Computed values

WC-type TaN (+2.4% strain along [1-100], no Poisson relaxation) was studied in PBEsol, where its D(E) averaged from about 0.2 eV below to about 0.2 eV above E_F equals 0.031 states/eV per atom, its strain energy per atom equals 12.18 meV/atom and its uniaxial normal stress (compression negative) equals 15.12 GPa.

orthorhombic BaPbSn2O6 (barium lead tin oxide) [Pmm2] (+1% (100) biaxial strain) was studied in PBE, where its distance from Ba to its farthest first-shell neighbor equals 3.122 Å and its strain perpendicular to the (100) plane equals -0.616 %.

rhombohedral Al3GaSe6 (aluminum gallium selenide) [R3] was studied in MACE-MPA-0+D3(BJ) (machine-learned potential), where its lowest Γ-point phonon frequency excluding acoustic modes (imaginary reported as negative) equals 71.56 cm⁻¹.

An isolated sheet of TaMoS4 (tantalum molybdenum sulfide) was studied in PBE, where its work function φ equals 5.94 eV.

Within HSE06, tetragonal AlNbO4 (aluminum niobium oxide) [P-42_1m] is found to have a calculated bandgap energy of 4.12 eV.

monoclinic CsKCr4O9 (cesium potassium chromium oxide) [C2/m] was studied in PBE+U, where its magnetic moment equals 0.53 μB/atom.

Within HSE06@PBE, LaYO3 [P3m1] is found to have a calculated bandgap energy of 5.85 eV.

hexagonal Fe6GaAs (iron gallium arsenide) [P-6m2] (spin polarization neglected) was studied in PBEsol, where its D(E) averaged from about 0.2 eV below to about 0.2 eV above E_F equals 2.450 states/eV per atom.

Within r2SCAN, MoSi2-type TaNi2 is found to have a D(E) averaged from about 0.2 eV below to about 0.2 eV above E_F of 0.394 states/eV per atom and a ⟨v_F⟩ of 4.526 10⁵ m/s.

In the lab, LaTaO4 (Cmc21) shows a volume of 13.61 Å³/atom (diffraction). orthorhombic LaTaO4 was studied in PBE, where its volume equals 13.9 Å³/atom.

An isolated sheet of BiSb3Se2Te4 (under an in-plane biaxial strain of +0.5%) was studied in PBE, where its strain energy per atom equals 0.329 meV/atom and its mean in-plane 2D stress (positive = tensile) equals 0.363 N/m.

Within PBEsol, BaSrCoO3 [Imm2] (at 3 GPa) is found to have a calculated bandgap energy of 0.00 eV.

trigonal Au-Ag-Sn compound Au4Ag5Sn3 [P3m1] was studied in PBEsol, where its D(E) averaged from about 0.4 eV below to about 0.4 eV above E_F equals 0.239 states/eV per atom.

Within PBEsol, LiZn2O3 [C2/c] (-2.4% uniaxial strain along [010]) (remark: doubtful) is found to have a D(E) averaged from about 0.4 eV below to about 0.4 eV above E_F of 0.554 states/eV per atom.

In experiments on WTe2 (Pmn21), the band gap is 0.07 eV (nanostructure, 1 layer, micro-focus laser ARPES at 30-40 K). 2H-WTe2 [P6_3/mmc] was studied in PBE0, where its calculated bandgap energy equals 2.09 eV.

Pb6SSe2Te3 [C2] (+0.8% biaxial strain in the (100) plane) was studied in SevenNet-l3i5 (machine-learned potential), where its volume equals 32.4 Å³/atom.

orthorhombic Hf2TiRuN4 (hafnium titanium ruthenium nitride) [Pmmm] was studied in LDA, where its D(E) averaged from about 0.2 eV below to about 0.2 eV above E_F equals 0.483 states/eV per atom.

Zr2N2S [P63/mmc] was studied in PBEsol, where its directionally averaged hole effective mass (harmonic mean) equals 0.445 mₑ.

Within rev-vdW-DF2, ScInAl2N4 [Imma] (Imma order with 62% unlike pairs) (remark: doubtful: it includes the strain energy of another functional's geometry) is found to have an E_form of -1.05 eV/atom.

When LaMnO3 (perovskite, Pnma) is measured, the ordered moment is 3.9 μB (for Mn). Within PBEsol, cubic perovskite LaMnO3 is found to have a D(E) averaged from about 0.2 eV below to about 0.2 eV above E_F of 0.227 states/eV per atom, a spin polarization near the Fermi level of -21.36 % and a largest atomic spin magnetic moment of 3.223 Bohr magnetons.

As measured, unstrained BP (zinc blende, F-43m) has a highest zone-centre phonon of 794 cm⁻¹ (300 K, Raman scattering). zinc-blende BP [F-43m] (ε_[111] = +1.5%, uniaxial) was studied in GFN1-xTB (tight binding) (remark: without LO-TO splitting), where its maximum zone-center phonon frequency (no LO-TO splitting) equals 779 cm⁻¹.

Ni2GeO4 [Fd-3m] (-0.75% biaxial strain in the (001) plane) was studied in PBEsol0, where its magnetic moment equals 0.57 μB/atom.

Within PBEsol, wurtzite CdSe [P6_3mc] (remark: without LO-TO splitting) is found to have a maximum zone-center phonon frequency (no LO-TO splitting) of 184 cm⁻¹.

Within PBEsol, Pb2TiHfO6 [I4mm] is found to have a lowest Γ-point phonon frequency excluding acoustic modes (imaginary reported as negative) of -34.21 cm⁻¹, a relative permittivity ε_r (electronic contribution, averaged over directions) of 6.907, a zero-frequency electronic refractive index (directional average) of 2.628 and a birefringence n_∥ − n_⊥ relative to the optic axis of -0.055.